TlInS (Cmcm) was studied in r2SCAN meta-GGA (remark: without LO-TO splitting), where its maximum zone-center phonon frequency (no LO-TO splitting) equals 222 1/cm.

Within r2SCAN meta-GGA, Mo8Al3B (P422) (remark: without LO-TO splitting) is found to have a maximum zone-center phonon frequency (no LO-TO splitting) of 554 1/cm.

As measured, SiO2 (rutile (stishovite), P42/mnm) has a highest zone-centre phonon of 967 cm⁻¹ (Raman scattering). SiO2 (Ama2) was studied in PET-OMAD-S (machine-learned potential) (remark: without LO-TO splitting), where its maximum zone-center phonon frequency (no LO-TO splitting) equals 1179 1/cm.

BAl2N3 (Cc) was studied in r2SCAN meta-GGA (remark: without LO-TO splitting), where its maximum zone-center phonon frequency (no LO-TO splitting) equals 864 1/cm.

B5Al2P4As3 (R3m) was studied in PET-OMAD-S (machine-learned potential) (remark: without LO-TO splitting), where its maximum zone-center phonon frequency (no LO-TO splitting) equals 764 1/cm.

Within r2SCAN meta-GGA, Sr2HfS4 (Pbam) (+1% uniaxial strain parallel to [010]) (remark: without LO-TO splitting) is found to have a maximum zone-center phonon frequency (no LO-TO splitting) of 336 1/cm.

CuAg4Sn (C2/m) was studied in DFT (PBEsol) (remark: without LO-TO splitting), where its maximum zone-center phonon frequency (no LO-TO splitting) equals 181 1/cm.

Within PET-OMat-S (machine-learned potential), Li2CrOF5 (Cm) (on the lattice of Li2MoOF5) (remark: without LO-TO splitting) is found to have a maximum zone-center phonon frequency (no LO-TO splitting) of 899 1/cm.

Within HSE06 hybrid DFT, Pb5SSe3Te (I4mm) (-2.25% [001] uniaxial strain, lateral dimensions fixed) (remark: without LO-TO splitting) is found to have a maximum zone-center phonon frequency (no LO-TO splitting) of 199 1/cm.

Within BEEF-vdW, ZnSc2GeO6 (P-3m1) (remark: without LO-TO splitting) is found to have a maximum zone-center phonon frequency (no LO-TO splitting) of 697 1/cm.

TaPtAl (Imma) was studied in EAM (force field) (remark: without LO-TO splitting), where its maximum zone-center phonon frequency (no LO-TO splitting) equals 414 1/cm.

Measurements on unstrained Li2O (antifluorite, Fm-3m) find a highest zone-centre phonon of 520 cm⁻¹ (powder, Raman spectroscopy). antifluorite Li2O (+4.5% uniaxial strain parallel to [001]) was studied in r2SCAN meta-GGA (remark: without LO-TO splitting), where its maximum zone-center phonon frequency (no LO-TO splitting) equals 547 1/cm.

Co2PdSn4 (R-3m) was studied in HSE06 hybrid DFT (remark: without LO-TO splitting), where its maximum zone-center phonon frequency (no LO-TO splitting) equals 221 1/cm.

In2Ga2BN5 (I-4m2) was studied in r2SCAN meta-GGA (remark: without LO-TO splitting), where its maximum zone-center phonon frequency (no LO-TO splitting) equals 875 1/cm.

AlB3N4 (P-43m) (-1.5% uniaxial strain parallel to [111]) was studied in r2SCAN meta-GGA (remark: without LO-TO splitting), where its maximum zone-center phonon frequency (no LO-TO splitting) equals 1058 1/cm.

CdLa3O (Pm-3m) (+2% uniaxial strain parallel to [110]) was studied in HSE12s (remark: without LO-TO splitting), where its maximum zone-center phonon frequency (no LO-TO splitting) equals 338 1/cm.

Within Stillinger-Weber (force field), ZnCd2Se3 (P3m1) (-3% uniaxial strain parallel to [0001]) (remark: without LO-TO splitting) is found to have a maximum zone-center phonon frequency (no LO-TO splitting) of 319 1/cm.

Ti2Fe (Cmcm) was studied in MACE-MPA-0 (machine-learned potential) (remark: without LO-TO splitting), where its maximum zone-center phonon frequency (no LO-TO splitting) equals 246 1/cm.

Zr2CuHg (P4/mmm) was studied in HSE06 hybrid DFT (remark: without LO-TO splitting), where its maximum zone-center phonon frequency (no LO-TO splitting) equals 162 1/cm.

Experiment gives TlI (CsCl type, Pm-3m) a zone-centre TO phonon of 52 cm⁻¹. Within PBEsol+SOC, TlI (Fm-3m) (remark: without LO-TO splitting) is found to have a maximum zone-center phonon frequency (no LO-TO splitting) of 53 1/cm.

Experimentally, unstrained SiC (3-layer polytype, F-43m) has a highest zone-centre phonon of 795 cm⁻¹ (Raman). wurtzite SiC (+1.5% shear deformation between [1-100] and [11-20]) was studied in r²SCAN+D4 (remark: without LO-TO splitting), where its maximum zone-center phonon frequency (no LO-TO splitting) equals 852 1/cm.

Within HSE12s, A15 V3Ge (-1.5% [001] uniaxial strain, lateral dimensions fixed) (remark: without LO-TO splitting) is found to have a maximum zone-center phonon frequency (no LO-TO splitting) of 337 1/cm.

ilmenite-type MnGeO3 (R-3) was studied in PET-OMat-S (machine-learned potential) (remark: without LO-TO splitting), where its maximum zone-center phonon frequency (no LO-TO splitting) equals 649 1/cm.

Ti2SiPTe2 (P-4m2) was studied in r²SCAN+D3(BJ) (remark: without LO-TO splitting), where its maximum zone-center phonon frequency (no LO-TO splitting) equals 393 1/cm.